Formula	Symmetry	System	Functional	V/N [Å^3/atom]	expt.
orthorhombic NiP2	Pnnm	-	DFT (r2SCAN)	13.7	NiP2 (C2/c): volume = 14.59 Å³/atom (diffraction)
monoclinic Sc2W4Si3C3	C2/m	-	DFT (r2SCAN)	13.3	-
rhombohedral Sn2Sb	R-3m	-	r2SCAN+rVV10	33.7	-
tetragonal ScHfN2	I41/amd	-	DFT (r2SCAN)	11.4	-
RbNiN2	P4/mmm	-	DFT (r2SCAN)	21.2	-
MoRe2B6	P63/mmc	-	DFT (r2SCAN)	9.1	-
orthorhombic Na2SeO4	Fddd	-	r2SCAN+rVV10	13.5	volume = 13.94 Å³/atom (diffraction)
Lu3Ga2Al3O12 garnet	-	-	DFT (r2SCAN)	10.9	-
orthorhombic ZnAlNOF6	Imma	-	r2SCAN+rVV10	12.1	-
hexagonal TmZnGa	P63mc	-	DFT (r2SCAN)	19.0	-
MgAl3GeN5	P21	-	DFT (PBEsol)	11.0	-
tetragonal Fe2IrAu5	P4/mmm	-	DFT (r2SCAN)	15.9	-
cubic Sr2AuP	Fm-3m	-	r2SCAN+rVV10	26.0	-
CaTl2	P63/mmc	-	DFT (r2SCAN)	28.9	-
monoclinic Sb4O5Cl2	P21/c	-	r2SCAN+rVV10	19.4	volume = 19.51 Å³/atom (293 K, diffraction)
tetragonal LiFeP	P4/nmm	-	DFT (PBEsol)	12.9	-
CaPbS2	I41/amd	-	DFT (r2SCAN)	25.0	-
cubic perovskite BaNbO3	-	-	r2SCAN+rVV10	13.7	volume = 13.18 Å³/atom (diffraction)
tetragonal Ti4N4F	I4/mmm	-	DFT (r2SCAN)	10.1	-
tetragonal Cs2Te	P42/mnm	-	DFT (r2SCAN)	73.4	-
cubic Hg3As2	Ia-3	non-spin-polarized	r2SCAN+rVV10	26.4	-
tetragonal K2MgP	P4/nmm	-	DFT (r2SCAN)	36.6	-
Pb2Re2O9	C2/c	-	DFT (r2SCAN)	19.3	-
monoclinic GeSeS	P21/c	-	DFT (r2SCAN)	30.4	-